{"compound": "Hf2Si (dihafnium silicide)", "space_group": "I4/mcm, No. 140", "method": "PET-OMat-S (machine-learned potential)", "remark": "without LO-TO splitting", "highest optical phonon frequency at Γ [cm⁻¹]": 338}
{"compound": "BaZnGa", "space_group": "C2/m, No. 12", "method": "PET-OMat-S (machine-learned potential)", "remark": "without LO-TO splitting", "highest optical phonon frequency at Γ [cm⁻¹]": 154}
{"compound": "Al4P2AsSb", "space_group": "Pmm2, No. 25", "system": "at 0.5 GPa", "method": "r2SCAN meta-GGA", "remark": "without LO-TO splitting", "highest optical phonon frequency at Γ [cm⁻¹]": 408}
{"compound": "zinc-blende GaSb", "space_group": "F-43m", "method": "DFT (PBEsol)", "remark": "without LO-TO splitting", "highest optical phonon frequency at Γ [cm⁻¹]": 219, "measured": "highest zone-centre phonon 226 cm⁻¹ (by Raman scattering, on a bulk sample)"}
{"compound": "Fe3Co4Ge", "space_group": "P4/mmm, No. 123", "system": "at 2 GPa", "method": "DFT (PBEsol)", "remark": "without LO-TO splitting", "highest optical phonon frequency at Γ [cm⁻¹]": 308}
{"compound": "Co4Cu5", "space_group": "I4/mmm, No. 139", "method": "r2SCAN meta-GGA", "remark": "doubtful: the cell isn't fully relaxed; without LO-TO splitting", "highest optical phonon frequency at Γ [cm⁻¹]": 261}
{"compound": "Cs2NaAlH6", "space_group": "Fm-3m, No. 225", "method": "DFT (PBEsol)", "remark": "without LO-TO splitting", "highest optical phonon frequency at Γ [cm⁻¹]": 1414}
{"compound": "Sc4GeSe2Te", "space_group": "P2/m, No. 10", "method": "DFT (PBEsol)", "remark": "without LO-TO splitting", "highest optical phonon frequency at Γ [cm⁻¹]": 265}
{"compound": "MoRuNi2", "space_group": "Pmm2, No. 25", "method": "DFT (PBEsol)", "remark": "without LO-TO splitting", "highest optical phonon frequency at Γ [cm⁻¹]": 271}
{"compound": "LaRhIn2", "space_group": "Cmcm, No. 63", "method": "HSE06 hybrid DFT", "remark": "without LO-TO splitting", "highest optical phonon frequency at Γ [cm⁻¹]": 160}
{"compound": "RbKZnO2", "space_group": "I4mm, No. 107", "method": "DFT (PBEsol)", "remark": "without LO-TO splitting", "highest optical phonon frequency at Γ [cm⁻¹]": 763}
{"compound": "MgLaZnIn2", "space_group": "I4mm", "method": "HSE06 hybrid DFT", "remark": "without LO-TO splitting", "highest optical phonon frequency at Γ [cm⁻¹]": 309}
{"compound": "LaAg2Ga2", "space_group": "I4/mmm, No. 139", "method": "DFT (PBEsol)", "remark": "without LO-TO splitting", "highest optical phonon frequency at Γ [cm⁻¹]": 226}
{"compound": "HfZrTi2N4", "space_group": "Pmm2, No. 25", "method": "PET-MAD-S 1.6 (machine-learned potential)", "remark": "without LO-TO splitting", "highest optical phonon frequency at Γ [cm⁻¹]": 682}
{"compound": "KAuC2", "space_group": "P42/mmc, No. 131", "system": "-1.2% biaxial strain in the (001) plane", "method": "r2SCAN meta-GGA", "remark": "without LO-TO splitting", "highest optical phonon frequency at Γ [cm⁻¹]": 2092, "measured": "unstrained KAuC2 (P4/mmm): highest zone-centre phonon 1997 cm⁻¹ (powder, Raman)"}
{"compound": "PbSe2 (lead diselenide)", "space_group": "I4/mcm, No. 140", "method": "DFT (PBEsol)", "remark": "without LO-TO splitting", "highest optical phonon frequency at Γ [cm⁻¹]": 258}